C₂H₉N₄O₄As [Cc, monoclinic] (at 0.5 gigapascals) was studied in r2SCAN+D3(BJ) (remark: without LO-TO splitting), where its highest zone-center phonon equals 3560 cm-1.
GeMgSe2 [Cmc21] was studied in PET-OMat-S (machine-learned potential) (remark: without LO-TO splitting), where its highest zone-center phonon equals 293 cm-1.
C₂₈H₃₀O₂S₂ [P1̄, triclinic] (at 3 gigapascals) was studied in HSE06+D3(BJ) (remark: doubtful: the cell isn't fully relaxed; without LO-TO splitting), where its highest zone-center phonon equals 3261 cm-1.
In₃AuAg₄ [P2/m, monoclinic] was studied in PET-OMat-S (machine-learned potential) (remark: without LO-TO splitting), where its highest zone-center phonon equals 130 cm-1.
Measurements on InN (F-43m) find a highest zone-centre phonon of 457 cm⁻¹ (film, Raman scattering). InN ((0001)-plane biaxial strain: +2.25%) was studied in GGA-PBEsol (remark: without LO-TO splitting), where its highest zone-center phonon equals 539 cm-1.
CdPd₇ [Fm3̄m, cubic] was studied in GFN1-xTB (tight binding) (remark: without LO-TO splitting), where its highest zone-center phonon equals 190 cm-1.
Os₄MnV₅ [P4/mmm, tetragonal] was studied in MACE-MPA-0 (machine-learned potential) (remark: without LO-TO splitting), where its highest zone-center phonon equals 293 cm-1.
Pd2CuSn [P4/mmm] was studied in GGA-PBEsol (remark: without LO-TO splitting), where its highest zone-center phonon equals 209 cm-1.